Calculations on monoclinic Al1 Ga3 N1 P1 Sb2 (Pm) with r2SCAN meta-GGA yield a ρ<sub>calc</sub> of 5.213 g/cm^3, an average distance from each atom to its closest neighbor of 2.238 Å, an a-axis length of 5.432 Å, a lattice constant b of 3.844 Å, a cell parameter along the c axis of 8.004 Å and a ∠(a, c) of the conventional cell of 90.04 deg.
With r2SCAN meta-GGA, we obtain for trigonal Al2 B2 La1 (P-3m1) a ρ<sub>calc</sub> of 4.312 g/cm^3, an average distance from each atom to its closest neighbor of 2.388 Å, an a-axis length of 3.782 Å, a cell parameter along the c axis of 6.669 Å and an average nearest-neighbor distance at the 4-coordinate B site of 2.265 Å.
With r2SCAN meta-GGA, we obtain for tetragonal ordered GaP<sub>0.6</sub>Sb<sub>0.4</sub> (I-4m2) a ρ<sub>calc</sub> of 4.854 g/cm^3, an average distance from each atom to its closest neighbor of 2.462 Å, an a-axis length of 4.051 Å, a cell parameter along the c axis of 28.56 Å and an average nearest-neighbor distance at the 4-coordinate Ga site of 2.481 Å.
With r2SCAN meta-GGA, we obtain for tetragonal Ag2 Cd1 S4 Ti1 (I-4) a ρ<sub>calc</sub> of 4.484 g/cm^3, an average distance from each atom to its closest neighbor of 2.381 Å, an a-axis length of 5.797 Å, a cell parameter along the c axis of 11.11 Å and an average nearest-neighbor distance at the 4-coordinate Cd site of 2.536 Å.
Calculations on orthorhombic Nb1 Ti1 (Cmmm) with r2SCAN meta-GGA yield a ρ<sub>calc</sub> of 6.683 g/cm^3, an average distance from each atom to its closest neighbor of 2.824 Å, an a-axis length of 3.270 Å, a lattice constant b of 4.604 Å, a cell parameter along the c axis of 4.647 Å and an average nearest-neighbor distance at the 12-coordinate Ti site of 2.978 Å.
With r2SCAN meta-GGA, we obtain for trigonal K1 S2 Sc1 (P-3m1) a ρ<sub>calc</sub> of 2.644 g/cm^3, an average distance from each atom to its closest neighbor of 2.755 Å, an a-axis length of 3.803 Å, a cell parameter along the c axis of 7.431 Å and an average nearest-neighbor distance at the 6-coordinate Sc site of 2.615 Å.
Calculations on cubic As1 Cs1 K2 (Fm-3m) with r2SCAN meta-GGA yield a ρ<sub>calc</sub> of 3.351 g/cm^3, an average distance from each atom to its closest neighbor of 3.584 Å, an a-axis length of 8.277 Å and an average nearest-neighbor distance at the 8-coordinate As site of 3.584 Å.
Calculations on cubic C1 Si3 Ti4 (Pm-3m) with r2SCAN meta-GGA yield a ρ<sub>calc</sub> of 4.008 g/cm^3, an average distance from each atom to its closest neighbor of 2.461 Å, an a-axis length of 4.922 Å, an average bond length from C to its 6 closest atoms of 2.461 Å and an average bond length from Si to its 6 closest atoms of 2.461 Å.
Calculations on CaZn2As2 (P-3m1) with r2SCAN meta-GGA yield a ρ<sub>calc</sub> of 5.094 g/cm^3, an average distance from each atom to its closest neighbor of 2.615 Å, an a-axis length of 4.152 Å, a cell parameter along the c axis of 7.001 Å and an average nearest-neighbor distance at the 7-coordinate As site of 2.739 Å. Measurements on it find a density of 5.06 g/cm³ (CaAl2Si2 type, X-ray density, X-ray diffraction) and a = 4.162, c = 7.01 Å (diffraction).
With DFT (PBEsol), we obtain for tetragonal Ir2 Nb1 Rh1 (P4/mmm) a ρ<sub>calc</sub> of 16.63 g/cm^3, an average distance from each atom to its closest neighbor of 2.734 Å, an a-axis length of 3.875 Å, a cell parameter along the c axis of 3.858 Å and an average nearest-neighbor distance at the 12-coordinate Ir site of 2.736 Å.
With r2SCAN meta-GGA, we obtain for orthorhombic ordered In<sub>0.25</sub>Al<sub>0.75</sub>P<sub>0.75</sub>Sb<sub>0.25</sub> (Pmm2) a ρ<sub>calc</sub> of 3.579 g/cm^3, an average distance from each atom to its closest neighbor of 2.450 Å, an a-axis length of 4.065 Å, a lattice constant b of 4.066 Å, a cell parameter along the c axis of 11.52 Å and an average nearest-neighbor distance at the 4-coordinate In site of 2.548 Å.
With r2SCAN meta-GGA, we obtain for CsRb2TlCl4 (I4/mmm) a ρ<sub>calc</sub> of 3.630 g/cm^3, an average distance from each atom to its closest neighbor of 3.272 Å, an a-axis length of 6.685 Å, a cell parameter along the c axis of 13.31 Å, an average bond length from Rb to its 6 closest atoms of 3.340 Å and an average bond length from Cs to its 6 closest atoms of 3.388 Å.
With r2SCAN meta-GGA, we obtain for MgCdZn2Te4 (P-42m) a ρ<sub>calc</sub> of 5.133 g/cm^3, an average distance from each atom to its closest neighbor of 2.703 Å, an a-axis length of 6.281 Å, a cell parameter along the c axis of 6.378 Å and an average bond length from Te to its 4 closest atoms of 2.736 Å.
Calculations on Cs2Sb2STe2Se (P1) with r2SCAN meta-GGA yield a ρ<sub>calc</sub> of 4.184 g/cm^3, an average distance from each atom to its closest neighbor of 2.856 Å, an a-axis length of 7.057 Å, a lattice constant b of 7.353 Å, a cell parameter along the c axis of 7.364 Å and an average nearest-neighbor distance at the 5-coordinate Cs site of 3.756 Å.
With HSE06 hybrid DFT, we obtain for ZnAl2O4 spinel (Fd-3m) (-1.5% uniaxial strain along [110]) a ρ<sub>calc</sub> of 4.649 g/cm^3, an average distance from each atom to its closest neighbor of 1.908 Å, a minimum first-shell coordination distance d<sub>min</sub> of Al of 1.900 Å, a maximum first-shell bond length around aluminum of 1.919 Å and an average Poisson strain of 0.399 %. When unstrained ZnAl2O4 (spinel, Fd-3m) is measured, the density is 4.58 g/cm³ (specific gravity).
Calculations on orthorhombic ordered Sr<sub>0.5</sub>Ca<sub>0.5</sub>Co<sub>2</sub>Ge<sub>2</sub> (Cmmm) with r2SCAN meta-GGA yield a ρ<sub>calc</sub> of 6.532 g/cm^3, an average distance from each atom to its closest neighbor of 2.482 Å, an a-axis length of 5.614 Å, a lattice constant b of 10.54 Å, a cell parameter along the c axis of 5.618 Å and an average nearest-neighbor distance at the 4-coordinate Co site of 2.316 Å.